GFN1-xTB (tight binding) run on hcp Cu, +2.25% biaxial strain parallel to (10-10) finished: cell volume per atom = 14 Å³/atom; vs observed: unstrained Cu (Fm-3m): volume = 11.79 Å³/atom (293 K, diffraction)